TiIrO4 (Pmmm, No. 47) / optB88-vdW (remark: doubtful: it includes the strain energy of another functional's geometry) / energy relative to the I41md ordering: -18.71 meV per atom
Sc2ZrO (P63/mmc, No. 194) / MS2 (remark: doubtful: it includes the strain energy of another functional's geometry) / E_f: -1.6 eV/atom
Ti2RuNiBi2 (I-42d), on the lattice of Zr2RuNiBi2 / hybrid DFT (HSE06) / average nearest-neighbor distance ⟨d_NN⟩: 2.665 Å / ⟨d_NN⟩ (Ti site, 4-fold coordination): 2.728 Å
Zn4HgS4Te (Cm, No. 8) / DFT-PBEsol / V/N: 22 Å^3/atom
LaLuAl2O6 (P-3m1), at 5 GPa / HSE06+BSE / real part of the complex refractive index at 589 nm with excitonic effects: 2.003
IrSb (P63mc, No. 186) / RPA@r2SCAN / E_f: 0.3 eV/atom
CrPt4Zn (P4/mmm, No. 123) / SOGGA11 (remark: not the ground state) / net magnetization: 0.1 μB per atom
MoTiSiC3 (P3m1, No. 156) / WC (remark: doubtful: it includes the strain energy of another functional's geometry) / E_f: 0.1 eV/atom
NiBi2O6 (P42/mnm), spins alternating (001) planes / DFT-PBEsol / V/N: 13 Å^3/atom
R-Nb2O5 (C2/m), +2.4% uniaxial strain along [001], other dimensions held / DFT-PBEsol / electron band mass: 0.71 m_e; vs lab value: Nb2O5 (α): electron mass 4 m_e (oxygen-deficient, n-type, Seebeck effect)
InGaAsSb (P4/mmm, No. 123), under 1.5 GPa / hybrid DFT (HSE06) / theoretical band gap: 0.0 eV
Pb3HgS2Se2 (R3m, No. 160) / DFT (r2SCAN) / directionally averaged hole effective mass (harmonic mean): 0.703 m_e
ScHI2 (R3m, No. 160), [1-100]–[0001] shear strain: +4.5% / r2SCAN+D3(BJ) (remark: doubtful) / electron band mass: 1.09 m_e
scheelite-type yttrium orthovanadate (I41/a, No. 88), (100) in-plane biaxial strain of -2.4% / DFT-PBEsol / V/N: 11 Å^3/atom; vs lab value: unstrained YVO4 (I41/amd): volume 13.28 Å³/atom (diffraction)
MnWP2 (P63/mmc, No. 194) / WC (remark: doubtful) / DOS spin polarization near E_F: -7.67 %
Cu2ZnGeSTe3 (Aem2, No. 39) / HSE12 / theoretical band gap: 0.4 eV
LiAuCl2 (R-3m) / mBEEF / V/N: 22 Å^3/atom
Cr4InTe8 (F-43m, No. 216), ↑↑↓↓ spin order / WC / net magnetization: 0.0 μB per atom
A15 Ta3Sn, +2% strain applied along the [111] axis / PET-OMat-S (machine-learned potential) / strain energy per atom: 1.917 meV per atom / σ (uniaxial, tension positive): 1.738 GPa
rutile vanadium dioxide, -0.75% strain applied along the [110] axis / DFT (r2SCAN) / length of lattice vector a: 4.527 Å / lattice parameter c: 2.843 Å / density: 4.727 g/cm^3 / average nearest-neighbor distance ⟨d_NN⟩: 1.913 Å / minimum distance from O to its nearest neighbors: 1.910 Å / d_max from O to its first coordination shell: 1.928 Å; vs lab value: unstrained VO2 (C4 (rutile type), P42/mnm): density 4.65 g/cm³; unstrained VO2 (rutile, P42/mnm): a = 4.555, c = 2.851 Å
L12 Fe3Pt (Pm-3m, No. 221) / PBEsol+DMFT / maximum long-time d-shell magnetic moment in the paramagnetic phase: 1.944 μ_B / largest equal-time local magnetic moment of any d shell: 2.473 μ_B / m*/m_band: 4.466
Na2SnBrI3 (I4mm, No. 107) / hybrid DFT (HSE06) / theoretical band gap: 1.3 eV
Hf2Nb2B3 (C2/m) / PET-MAD-S 1.6 (machine-learned potential) / E_f: -0.5 eV/atom
CuAg3Hg2Si2S8 (P1, No. 1), under 1 GPa / evGW0@r2SCAN / theoretical E_g^dir: 1.388 eV